Calculated properties

crystal  space group  case  theory  remark  ionization potential [eV]  lab value
Pb<sub>2</sub>SSe  P4mm, No. 99  (110) face, thickness t = 18.4 Å  HSE06  -  4.69  -
Ga2AsSb  R3m  (11-20) surface, 10.4 Å film  PBE  -  4.64  -
BrPSbTl  R3m, No. 160  (11-20) face, thickness t = 6.0 Å  PBEsol  -  4.58  -
GdRbS<sub>2</sub>  R-3m, No. 166  (11-20) face, thickness t = 8.1 Å  PBEsol  -  4.38  -
chalcopyrite CuGaSe2  I-42d  (110) surface, 5.9 Å film  HSE06+D3(BJ)  -  6.00  -
3R-tungsten(IV) sulfide  -  free-standing 2D crystal, 3-layer  PBE+D3(BJ)  doubtful  5.17  WS2 (R3m): ionisation energy 5.74 eV (film, 1 layer)
sodium zinc antimonide (NaZnSb)  -  film, in (100) orientation,, roughly 11 Å in thickness, outermost Na sites occupied by Li  r2SCAN  -  4.29  -
GeO<sub>4</sub>Ti  P-42<sub>1</sub>m, No. 113  (100) face, thickness t = 6.8 Å  r2SCAN  -  8.36  -
BiLi<sub>2</sub>NbO<sub>6</sub>  R-3, No. 148  (11-20) face, thickness t = 5.2 Å  BLYP  -  6.47  -
Ga2AlAs3  I-4m2  (100) surface, 8.1 Å film  LAK  -  5.43  -
AlInSb<sub>2</sub>  P3m1, No. 156  (11-20) face, thickness t = 8.9 Å  LDA  -  5.06  -
MgO<sub>2</sub>Zn  Pmc2<sub>1</sub>, No. 26  (010) face, thickness t = 11.4 Å  LDA  -  6.73  -